DFT results

Hf2TiWAl3 in P6mm / r2SCAN / volume 17.1 Å³/atom
Ti<sub>4</sub>FeMgO<sub>10</sub> in No. 38 / r2SCAN+U / bulk modulus 181 GPa
Ag<sub>2</sub>O<sub>3</sub> in No. 43 / r2SCAN+U / volume 12.5 Å³/atom; vs measured: volume = 12.36 Å³/atom (diffraction)
Ti<sub>2</sub>SrBaO<sub>6</sub> in No. 8 / r2SCAN+rVV10 / volume 12.3 Å³/atom
CaYHf2N4 in R-3m / r2SCAN, from the optical spectrum / plasma energy of the free electrons 4.23 eV
(110)-oriented PdRb<sub>6</sub>Ge<sub>4</sub>Cl<sub>24</sub> surface in No. 8 / r2SCAN+rVV10 / surface energy 0.17 J/m2
SnZnHg<sub>2</sub>Cs<sub>2</sub>Sb<sub>4</sub> in No. 156 / HSE06 / volume 37.3 Å³/atom
Ti<sub>3</sub>Mg<sub>2</sub>O<sub>8</sub> in No. 159 / r2SCANh / electronic permittivity 4.19 / lowest optical vibration at Γ 95 cm⁻¹ / highest vibration at Γ, with the longitudinal shift 813 cm⁻¹
ZrPd<sub>6</sub>O<sub>8</sub> in No. 225 / HSE06 / computed least direct gap 2.90 eV
Fe<sub>2</sub>Ca<sub>3</sub>O<sub>7</sub> in No. 4 / r2SCAN / computed band gap 0.00 eV
zircon-type ScPO4 in I41/amd / DD-r2SCANH / excess of the least direct gap over the band gap by DD-r2SCANH 0.32 eV
CuMoTi<sub>2</sub> in No. 123 / r2SCAN / bulk modulus 152 GPa
TiNiNa<sub>2</sub>O<sub>4</sub> in No. 15 / r2SCAN+U / shear modulus 79 GPa / Young's modulus 197 GPa
Th3P4-type Th<sub>3</sub>As<sub>4</sub> / r2SCAN / density 9.37 g/cm³ / energy above competing phases -115 meV/atom / cohesive energy 5.74 eV/atom
Mo<sub>2</sub>Cs<sub>3</sub>N<sub>5</sub> in No. 167, temperature: 300 / Boltzmann equation in r2SCAN / mean lattice thermal conductivity at 300 K by the Boltzmann equation in r2SCAN 0.82 W/(m K) / lattice thermal conductivity in its worst direction at 300 K by the Boltzmann equation in r2SCAN 0.62 W/(m K) / ratio of the best direction's lattice thermal conductivity to the worst's at 300 K by the Boltzmann equation in r2SCAN 1.99 / mean width of the phonons, as a share of their frequency, in r2SCAN at 300 K 5.6 % / share of the lattice thermal conductivity that is tunnelling between modes in r2SCAN at 300 K 47 %
Sn<sub>3</sub>GaNa in No. 62 / HSE06+D3 / energy of formation -0.15 eV/atom